First-principles data

Calculations on a sheet of In$_2$PBr (Pmn2$_1$) (2-layer-thick film) with LDA (remark: doubtful: the k-points may have missed a band edge, or a crossing of bands) yield an E$_{vac}$ − E$_{VBM}$ of 5.91 eV.

Calculations on the (11-20) facet of InGaNAs (P3m1) (5.6 Å thick) with PBEsol yield an E$_{vac}$ − E$_{VBM}$ of 5.15 eV.

With BLYP, we obtain for the (110) facet of ScBN$_2$ (C2/m) (7.8 Å thick) an E$_{vac}$ − E$_{VBM}$ of 4.14 eV.

With PBE, we obtain for the (10-10) facet of wurtzite ZnO (P6$_3$mc) (11.2 Å thick) an E$_{vac}$ − E$_{VBM}$ of 5.77 eV. Experiment gives the (10-10) surface of ZnO (P63mc) an ionisation energy of 7.82 eV ((10-10) face).

Calculations on the (001) facet of diamond cubic Si (d$_{slab}$ = 16.3 Å, hydrogen termination) with HSE06@PBE yield an E$_{vac}$ − E$_{VBM}$ of 5.19 eV.

With LDA, we obtain for a sheet of MoSeTe (P6$_3$mc) (4-layer-thick film) (remark: doubtful) an E$_{vac}$ − E$_{VBM}$ of 5.52 eV.

With r2SCAN, we obtain for the (11-20) facet of Li$_2$NbBiO$_6$ (R-3) (5.2 Å thick) an E$_{vac}$ − E$_{VBM}$ of 7.05 eV.

Calculations on the (11-20) facet of NaCrSe$_2$ (R-3m) (7.6 Å thick) with revPBE yield an E$_{vac}$ − E$_{VBM}$ of 4.07 eV.

Calculations on a sheet of BiSbSe$_3$ (R3m) (1 monolayer) with r2SCAN+D3(BJ) (remark: doubtful) yield an E$_{vac}$ − E$_{VBM}$ of 5.90 eV.

Calculations on the (100) facet of ZrO$_2$ (Pca2$_1$) (10.5 Å thick) with r2SCAN yield an E$_{vac}$ − E$_{VBM}$ of 7.60 eV.

Calculations on the (100) facet of rutile GeO$_2$ (11.2 Å thick) with PBE yield an E$_{vac}$ − E$_{VBM}$ of 8.28 eV.

With HSE06@PBE, we obtain for a sheet of MoSSe (at an in-plane biaxial strain of +1%) (remark: doubtful) an E$_{vac}$ − E$_{VBM}$ of 5.47 eV.